DFT-PBE run on MoP [P-6m2], -2.25% biaxial strain in the (0001) plane, other dimensions held (remark: without LO-TO splitting) finished: highest Γ-point phonon frequency = 429 cm⁻¹; vs expt.: unstrained MoP (P-6m2): highest zone-centre phonon = 409 cm⁻¹ (single crystal, Raman at room temperature)
DFT-PBEsol run on MgSiNSb [P3m1], -2% uniaxial strain along [0001] finished: a = 3.764 Å, lattice constant c = 6.284 Å, crystal density = 4.053 g/cm^3, mean nearest-neighbour (NN) spacing = 2.037 Å, shortest bond length from N to its first coordination sphere = 1.704 Å, largest N–ligand distance in the first coordination shell = 1.704 Å